CaMnIn$_4$Se$_8$ in R3m, No. 160, Se-site S (SSe) (next to 4 In), 1 in every 16 substituted
functional: r2SCAN
lattice constant a: 8.150 Å
lattice constant c: 19.68 Å
mean distance from the doped site to its 4 nearest neighbours: 2.742 Å
change in volume per atom: -0.906 %

MnFe2Co8Ni in Cmm2, (010) surface, 15.7 Å film
functional: r2SCAN
work function: 4.5 eV

Y2Fe3Si in P63/mmc, (10-10) surface, 8.8 Å film
functional: r2SCAN
remark: doubtful: the result may have an error that comes from the set-up or the analysis
largest spin moment on one atom: 2.856 μB

Y$_4$GaTeSe$_2$ in P2/m, No. 10, neutral Ga-on-Se antisite (GaSe) (site 2 of 2), 32-atom cell, chemical potentials of the pure elements
functional: r2SCAN+SOC
defect formation energy: 2.9 eV

Rh$_3$NiGa$_2$ in P$\bar{3}$m1, No. 164
functional: HSE06
density of states within about 0.2 eV of the Fermi level: 0.180 states/eV per atom
spin polarisation near the Fermi level: -13.81 %
largest spin moment on one atom: 1.374 μB

BaIrP in P2$_1$3, No. 198, P-site Sb (SbP), 1 in every 16 substituted
functional: PBEsol
density of states within about 0.4 eV of the Fermi level: 0.312 states/eV per atom

Rb$_2$AgPS$_4$ in P$\bar{1}$, No. 2
functional: HSE06
theoretical smallest direct gap: 3.475 eV
experiment: band gap 2.6 eV (298 K, diffuse reflectance)

RhNi3Pt in Cm
functional: PBEsol
energy of formation: 0.0 eV/atom